Calculated properties

## CsKGe2Br6 in Pm
r²SCAN results
atomic volume: 36.5 Å³ per atom

## manganese zinc sulfide (Mn2ZnS3) in C2/m, Immm ordering
GGA-PBEsol results
remark: not the ground state
atomic volume: 15.5 Å³ per atom

## layered perovskite Sr2MoO4, -2.4% [110] uniaxial strain
PET-MAD-S 1.6 (machine-learned potential) results
atomic volume: 13.9 Å³ per atom

## AlIn3 intermetallic in Pm-3m
MACE-MPA-0 (machine-learned potential) results
atomic volume: 24.6 Å³ per atom

## Fe3Pt2Ni7 intermetallic in Pmmm
EAM (force field) results
atomic volume: 11.4 Å³ per atom

## Ru3Ga4 intermetallic in C2/m, biaxial ε_∥ = -1%, (100) plane
PET-MAD-S 1.6 (machine-learned potential) results
atomic volume: 16.2 Å³ per atom

## tungsten molybdenum selenide (WMoSe4) in Pmmn, biaxial ε_∥ = +0.5%, (010) plane
PET-OMat-S+D3(BJ) (machine-learned potential) results
atomic volume: 20.0 Å³ per atom

## Pd2Co3 intermetallic in R-3m
GGA-PBE results
atomic volume: 12.9 Å³ per atom

## Ruddlesden–Popper KLaTiO4
GGA-PBEsol results
atomic volume: 14.0 Å³ per atom
experimental value: volume 14.20 Å³/atom (298 K, diffraction)

## tetragonal CaTiO3 in I4/mcm, +1.5% uniaxial strain along [100]
PET-MAD-S 1.6 (machine-learned potential) results
atomic volume: 11.3 Å³ per atom
experimental value: unstrained CaTiO3 (I4/mcm): volume 11.76 Å³/atom (298 K, diffraction)

## MoPt2-type VNi2
PET-OMAD-S (machine-learned potential) results
atomic volume: 11.0 Å³ per atom
experimental value: volume 11.57 Å³/atom (diffraction)

## GaAlSe3 in Imma
GGA-PBEsol results
atomic volume: 21.4 Å³ per atom

## Ni (nickel) in I4/mmm
GGA-PBEsol results
atomic volume: 10.4 Å³ per atom
experimental value: Ni (Fm-3m): volume 10.94 Å³/atom (293 K, diffraction)

## SnC in P63/mmc
PET-OMAD-S+D3(BJ) (machine-learned potential) results
atomic volume: 20.8 Å³ per atom

## TaNbAsP in Imm2
MACE-MPA-0 (machine-learned potential) results
atomic volume: 16.5 Å³ per atom

## delafossite cuprous chromite
LDA results
remark: not the ground state
atomic volume: 10.4 Å³ per atom
experimental value: volume 10.91 Å³/atom (diffraction)

## diamond-cubic Ge in Fd-3m
PET-OMat-S (machine-learned potential) results
atomic volume: 24.0 Å³ per atom
experimental value: volume 22.63 Å³/atom (298 K, diffraction)

## Rb2AgTiF6 in Fm-3m
SevenNet-l3i5 (machine-learned potential) results
atomic volume: 17.8 Å³ per atom

## PbZrO3 (PZO) in I4/m
GGA-PBE results
atomic volume: 18.0 Å³ per atom
experimental value: PbZrO3 (Pbam): volume 14.25 Å³/atom (300 K, diffraction)

## aluminum zinc oxide (Al2ZnO4) in R3m
rigid-ion Morse (force field) results
atomic volume: 9.6 Å³ per atom
experimental value: Al2ZnO4 (Fd-3m): volume 9.44 Å³/atom (diffraction)

## Zr4AgCu intermetallic in C2/m, +1.5% [010] uniaxial strain
PET-OMAD-S (machine-learned potential) results
atomic volume: 19.7 Å³ per atom

## HfNb7C2N6 in Pmm2, -1.2% biaxial strain in the (100) plane
PET-OMat-S (machine-learned potential) results
atomic volume: 11.0 Å³ per atom

## CuIn2SbS2 in I-4m2
GGA-PBE results
atomic volume: 26.3 Å³ per atom

## B2 MgY in Pm-3m
WC results
atomic volume: 26.6 Å³ per atom
experimental value: volume 27.37 Å³/atom (diffraction)

## yttrium scandium nitride (YSc2N3) in Immm, 8 GPa
PET-OMAD-S (machine-learned potential) results
atomic volume: 11.7 Å³ per atom

## Li3In2 intermetallic in R-3m
LAK results
atomic volume: 20.0 Å³ per atom
experimental value: volume 19.18 Å³/atom (diffraction)

## niobium tungsten oxide (Nb3WO8) in C2/m, +1.5% [010] uniaxial strain
GGA-PBEsol results
atomic volume: 11.6 Å³ per atom

## Pb4S3Se in R-3m, -1% biaxial strain in the (0001) plane
GGA-PBEsol results
atomic volume: 26.0 Å³ per atom

## Ga2Al3NAs4 in I-4m2
GGA-PBEsol results
atomic volume: 19.5 Å³ per atom

## Hf3ZrN4 in Cmmm
MACE-MPA-0 (machine-learned potential) results
atomic volume: 11.8 Å³ per atom

## InBNP in P-6m2
PBE+D3 results
atomic volume: 18.1 Å³ per atom

## indium aluminum antimonide (InAlSb2) in Pmn21, biaxial ε_∥ = +0.75%, (100) plane
GGA-PBE results
atomic volume: 33.7 Å³ per atom